Calculated properties

| Compound | Symmetry | Case | experiment | Method | Remark | Result |
|---|---|---|---|---|---|---|
| CaNi<sub>4</sub>O<sub>8</sub> | R-3m, No. 166 | -1.2% (0001) biaxial strain | - | GGA-PBE | - | unit-cell parameter a 5.671 Å; lattice parameter c 16.87 Å; ρ 4.272 g/cm³; average nearest-neighbor distance 1.939 Å; shortest Ni–X distance (X in the first shell) 1.891 Å; distance from nickel to the furthest atom in its first coordination sphere 1.983 Å |
| Cd<sub>2</sub>SeTe | R3m, No. 160 | -3% (0001) biaxial strain | - | Stillinger-Weber (force field) | - | strain energy E<sub>s</sub> 16.53 meV per atom; mean in-plane stress σ<sub>∥</sub> (positive = tensile) -2.874 GPa |
| SnSiO4 | P21 | +1.6% biaxial strain in the (100) plane | - | GGA-PBE | - | strain energy E<sub>s</sub> 0.936 meV per atom; mean in-plane stress σ<sub>∥</sub> (positive = tensile) 0.657 GPa |
| In<sub>2</sub>GaAlP<sub>4</sub> | P-42m, No. 111 | - | - | GGA-PBE | - | G<sub>VRH</sub> 38.71 GPa; aggregate Young's modulus Y (VRH) 97.82 GPa; stiffness matrix element C11 104.1 GPa; stiffness matrix element C12 51.25 GPa; stiffness matrix element C13 51.36 GPa |
| Fe2CoPtB2 | Cm | - | - | SevenNet-0 (machine-learned potential) | without LO-TO splitting | highest phonon wavenumber at q = 0 (without LO–TO splitting) 615 cm⁻¹ |
| Sr<sub>4</sub>PdPb | Pmn2<sub>1</sub>, No. 31 | [010] axis strained by -3.6%, remaining dimensions unchanged | - | GGA-PBE | - | average DOS within approximately ±0.4 eV of the Fermi level 0.598 states/eV per atom; strain energy E<sub>s</sub> 5.278 meV per atom; applied uniaxial stress (σ > 0 for tension) -1.290 GPa |
| BaSc<sub>4</sub>Si<sub>3</sub> | P4/mmm, No. 123 | - | - | SevenNet-l3i5 (machine-learned potential) | - | E<sub>form</sub> -0.49 eV atom⁻¹ |
| SbVSe2Te2 | P2/m | -1% biaxial strain in the (100) plane | - | GGA-PBEsol | - | unit-cell parameter a 6.107 Å; b lattice parameter 3.607 Å; lattice parameter c 6.942 Å; ρ 6.362 g/cm³; average nearest-neighbor distance 2.589 Å; shortest Se–X distance (X in the first shell) 2.456 Å |
| NbIr<sub>6</sub>Ge<sub>6</sub> | P6/mmm, No. 191 | - | - | MACE-MPA-0 (machine-learned potential) | - | volume per atom 15.8 Å^3/atom |
| Sc<sub>5</sub>Al<sub>3</sub>N<sub>8</sub> | C2/m, No. 12 | - | - | r²SCAN | - | unit-cell parameter a 10.62 Å; b lattice parameter 6.167 Å; lattice parameter c 5.331 Å; ρ 4.213 g/cm³; average nearest-neighbor distance 2.136 Å; lattice parameter β (conventional cell) 109.5 deg |
| KBiTe<sub>2</sub> | R-3m, No. 166 | - | - | LDA | - | CBM effective mass 0.13 m0 |
| Au<sub>2</sub>ZnSnTe<sub>4</sub> | I-42m, No. 121 | - | - | PET-OMat-S (machine-learned potential) | - | volume per atom 32.7 Å^3/atom |
| NiPd2Zn | P4/mmm | - | - | AM05 | doubtful | net magnetization 0.06 μB/atom |
| TaNbO4 | P21/c | - | - | RPBE | - | average DOS within approximately ±0.4 eV of the Fermi level 0.467 states/eV per atom |
| LaYAl<sub>2</sub>O<sub>6</sub> | P4/mmm, No. 123 | - | - | GGA-PBEsol | - | volume per atom 10.4 Å^3/atom |
| rock-salt indium phosphide | Fm-3m, No. 225 | - | InP (phase not stated): band gap 1.35 eV (direct, unstrained) | PBEsol+SOC | - | calculated band gap E<sub>g</sub> 0.00 eV |
| SrCaCd<sub>4</sub>Sb<sub>4</sub> | P-3m1, No. 164 | -1% (0001) biaxial strain | - | GGA-PBEsol | - | strain perpendicular to the (0001) plane 0.769 % |
| LaCu3Pt2 | P6/mmm | +0.8% uniaxial strain along [1-100] | - | r²SCAN | - | average lateral strain -0.261 % |
| beryllium chloride (BeCl<sub>2</sub>) | P-3m1, No. 164 | - | BeCl2 (phase not stated): formation enthalpy -511.7 kJ/mol (298 K) | rev-vdW-DF2 | - | E<sub>form</sub> -1.37 eV atom⁻¹ |
| aluminium phosphate (AlPO<sub>4</sub>) | I-4, No. 82 | - | volume 12.94 Å³/atom (diffraction) | GGA-PBEsol | - | volume per atom 15.7 Å^3/atom |
| InPN<sub>2</sub> | P3m1, No. 156 | - | - | GGA-PBE | - | average DOS within approximately ±0.2 eV of the Fermi level 0.229 states/eV per atom; average v<sub>F</sub> 4.820 10⁵ m/s |
| Hg2BiCl | R3m | - | - | GGA-PBE | - | average DOS within approximately ±0.2 eV of the Fermi level 0.204 states/eV per atom |
| Na<sub>2</sub>LaYO<sub>4</sub> | C2/m, No. 12 | - | - | r²SCAN | doubtful | CBM effective mass 0.52 m0 |
| RuPt<sub>2</sub>NiSi<sub>2</sub> | R-3m, No. 166 | - | - | LDA | - | volume per atom 14.3 Å^3/atom |
| Nb<sub>3</sub>Se<sub>4</sub>S<sub>2</sub> | - | nanosheet | - | PW91 | - | average DOS within approximately ±0.2 eV of the Fermi level 0.607 states/eV per atom |
| copper(I) oxide (Cu<sub>2</sub>O) | Pn-3m, No. 224 | [111] axis strained uniaxially by -1.5% | unstrained Cu2O (cubic, Pn-3m): density 6 g/cm³; unstrained Cu2O (cuprite, Pn-3m): a = 4.27 Å (299 K) | GGA-PBEsol | - | unit-cell parameter a 4.248 Å; ρ 6.200 g/cm³; average nearest-neighbor distance 1.839 Å; shortest Cu–X distance (X in the first shell) 1.839 Å; distance from copper to the furthest atom in its first coordination sphere 1.840 Å; average lateral strain 0.724 % |
| B2 TiRh | Pm-3m, No. 221 | - | - | GGA-PBEsol | - | average DOS within approximately ±0.2 eV of the Fermi level 1.381 states/eV per atom; average v<sub>F</sub> 3.503 10⁵ m/s |
| Au<sub>2</sub>GeS<sub>3</sub> | Cc, No. 9 | - | - | LDA | - | volume per atom 20.7 Å^3/atom |
| CaZn<sub>3</sub>O<sub>4</sub> | P3m1, No. 156 | - | - | MACE-MPA-0 (machine-learned potential) | - | bulk elastic modulus 106 GPa |
| Hf4W3 | Imm2 | - | - | PET-OMat-S (machine-learned potential) | - | lowest Γ-point phonon frequency excluding acoustic modes (imaginary reported as negative) -63.45 cm⁻¹ |
| K<sub>2</sub>SeOF<sub>4</sub> | Cmcm, No. 63 | - | - | CHGNet 0.3.0 (machine-learned potential) | - | lowest Γ-point phonon frequency excluding acoustic modes (imaginary reported as negative) -25.79 cm⁻¹ |
| La<sub>2</sub>TiNiO<sub>6</sub> | P4/mmm, No. 123 | - | - | LDA+U | - | average DOS within approximately ±0.2 eV of the Fermi level 0.050 states/eV per atom; spin polarization near the Fermi level 39.93 % |